First-principles data

Crystal, Symmetry, System, measured, Functional, Shear modulus [GPa], Young's modulus [GPa]
rhombohedral LiScO2, "R-3m, No. 166", -, -, r2SCAN meta-GGA, 71, 177
Ru3IrO8, Immm, -, -, r2SCAN meta-GGA, 108, 285
tetragonal Zr3Ni4Sb4, "I-42m, No. 121", -, -, GGA-PBEsol, 68, 171
monoclinic ZrNb2C2, "C2/c, No. 15", -, -, r2SCAN meta-GGA, 111, 283
rhombohedral Sc2HfN2, "R-3m, No. 166", -, -, r2SCAN meta-GGA, 69.2, 179
Bi4Ta2O11, P-1, -, -, r2SCAN meta-GGA, 48, 122
orthorhombic Ca3Pd4Si4, "Immm, No. 71", -, -, r2SCAN meta-GGA, 39, 103
defect chalcopyrite CdGa2Se4, "I-4, No. 82", -, -, r2SCAN+rVV10, 21, 55
monoclinic LaNiO2(O2), "P21/c, No. 14", -, -, r2SCAN meta-GGA, 37, 100
tetragonal Ti4VGe3, "I4/mcm, No. 140", -, -, r2SCAN meta-GGA, 87, 217
layered LiCoO2, R-3m, no spin, "LiCoO2 (R-3m): shear modulus 80 GPa (pulse-echo ultrasound), Young's modulus 191 GPa (nanoindentation)", r2SCAN meta-GGA, 103, 255
orthorhombic LiCrVO4, "Imma, No. 74", -, -, r2SCAN+U, 68, 174